Calculated properties

Crystal & Space group & Case & Method & Volume [Å3/atom] & observed \\
\hline
MgTi$_{2}$O$_{4}$ & Fd$\bar{3}$m & - & PBEsol & 10.7 & - \\
Ni$_{6}$Ga$_{4}$AlIn & I4/mmm & - & MACE-MPA-0 (machine-learned potential) & 12.9 & - \\
ε1-Cu3Ge & Pmmn & +1% biaxial strain in the (010) plane & r2SCAN & 12.5 & - \\
aluminium arsenate (AlAsO$_{4}$) & P3$_{1}$21 & -0.75% biaxial strain in the (0001) plane & r2SCAN & 13.6 & unstrained AlAsO4 (P3121): volume 13.68 Å³/atom (diffraction) \\
stannite-type CZGSe & - & +2% biaxial strain in the (001) plane & SOGGA & 21.5 & unstrained Cu2ZnGeSe4 (I-42m): volume 21.73 Å³/atom (diffraction) \\
ZnHfN$_{2}$ & P3m1 & at 5 GPa & r2SCAN & 11.7 & - \\
Ca$_{2}$SiAl & Cmcm & - & r²SCAN+D3(BJ)-ATM & 22.9 & - \\
Pb$_{3}$SeTe$_{2}$ & C2/c & - & PET-OMat-S (machine-learned potential) & 33.6 & - \\
AuCuIn$_{2}$O$_{4}$ & P$\bar{6}$m2 & at 4 GPa & HSE06 & 13.8 & - \\
NbPt & Pmma & -0.8% uniaxial strain along [001] & r²SCAN+D3(BJ) & 15.9 & - \\
M'-LuTaO4 & P2/c & - & r2SCAN & 12.0 & volume 11.92 Å³/atom (diffraction) \\
Tc$_{2}$As$_{3}$P$_{5}$ & P1 & - & PET-OMat-S (machine-learned potential) & 17.4 & - \\